1. ZrCu2Ga [Fm-3m]: PBEsol VRH Poisson's ratio 0.370, aggregate compressional wave velocity V_P 4.914 km/s, isotropic aggregate V_S 2.233 km/s, Θ_D (elastic) 307.3 K
2. Pb4SnSe2Te3 [R3m]: r2SCAN a 4.496 Å, c lattice constant 55.04 Å, calculated density 7.694 g/cc, nearest-neighbor distance averaged over all atoms 3.151 Å, min. Sn–1NN distance 3.164 Å, longest Sn bond length in the first coordination shell 3.190 Å
3. CoNbO3 [R-3]: PBEsol (remark: without LO-TO splitting) highest Γ-point phonon frequency 576 cm⁻¹
4. FeCr2S4 [C2/m], at 6 GPa: r2SCAN-L atomic volume 13 Å3/atom; vs observed: FeCr2S4 (Fd-3m) at ambient pressure: volume = 17.85 Å³/atom (diffraction)
5. RhGeO4 [Cmmm], +2% uniaxial strain along [010]: r2SCAN softest optical mode frequency at q = 0 (negative if unstable) 142.6 cm⁻¹
6. 1T-HfSe2 [P-3m1], -2.4% biaxial strain in the (0001) plane: HSE06+D3(BJ) calculated band gap E_g 0.7 eV; vs observed: unstrained HfSe2 (1T octahedral layered, P-3m1): band gap = 1.13 eV
7. LuCuO2 [R-3m], +1% biaxial strain in the (10-10) plane: PBEsol energy difference ΔE with respect to the unstrained lattice 2.517 meV per atom, average in-plane normal stress (+ tensile, − compressive) 2.789 GPa
8. BTe [P-3m1]: evGW0@r2SCAN calculated direct gap E_g,dir 3.637 eV
9. ZnPt2Si2 [C2/m]: rev-vdW-DF2 formation energy per atom -0.4 eV/atom
10. MgZn3S3Se [Amm2], -3% biaxial strain in the (001) plane: PBEsol (remark: without LO-TO splitting) highest Γ-point phonon frequency 369 cm⁻¹
11. MoCo4Al3 [P4/mmm]: mTASK D(E) averaged from about 0.2 eV below to about 0.2 eV above E_F 0.353 states/eV per atom, spin polarisation near the Fermi level 58.59 %, highest spin magnetic moment among all atomic sites 1.010 μB
12. NbSiBi [P4/nmm]: optB88-vdW softest optical mode frequency at q = 0 (negative if unstable) 73.73 cm⁻¹
13. CaIn4Sb2 [R-3m]: r2SCAN atomic volume 28 Å3/atom
14. Ga2NSb [Pmc2_1]: PBEsol softest optical mode frequency at q = 0 (negative if unstable) 36.91 cm⁻¹
15. MgCu2GeTe4 [I-42m], +1.5% biaxial strain in the (001) plane: B1WC calculated direct gap E_g,dir 0.855 eV
16. Nb5Cr [Cmmm]: PBEsol (remark: without LO-TO splitting) highest Γ-point phonon frequency 246 cm⁻¹
17. Cd2Hg2ZnSe5 [R3m], +2.4% biaxial strain in the (10-10) plane: r2SCAN (remark: doubtful: the gap is so narrow that the bands may be crossed or inverted) calculated band gap E_g 0.0 eV
18. TaRh2Al [P4/mmm], on the lattice of WRh2Al: PBEsol+DMFT largest long-lived d-shell local moment in the paramagnetic state 0.007 μB, instantaneous d-shell moment (maximum over sites) 1.180 μB, quasiparticle mass renormalisation 1.038
19. zinc-blende CdTe [F-43m], +2% uniaxial strain along [001]: r2SCAN calculated density 5.630 g/cc, nearest-neighbor distance averaged over all atoms 2.844 Å, min. Te–1NN distance 2.844 Å, longest Te bond length in the first coordination shell 2.844 Å, ⟨ε_⊥⟩ -0.798 %; vs observed: unstrained CdTe (cubic, F-43m): density = 5.87 g/cm³ (300 K)
20. MgPbSe2 [Pmn2_1]: LDA (remark: without LO-TO splitting) highest Γ-point phonon frequency 301 cm⁻¹
21. Sc2HfInC [P4/mmm], +0.5% uniaxial strain along [110]: HISS+SOC atomic volume 18 Å3/atom
22. Sc3GaN4 [Cmmm], -1% biaxial strain in the (010) plane: PBEsol calculated band gap E_g 0.4 eV
23. NbW [Cmmm], at 7.5 GPa: r2SCAN λ_e-ph 0.284, electronic mean free path ℓ at room temperature 16.09 nm
24. Rh2NiAl3 [P4/mmm]: r2SCAN ρλ along the c-axis 11.96 10⁻¹⁶ Ω m²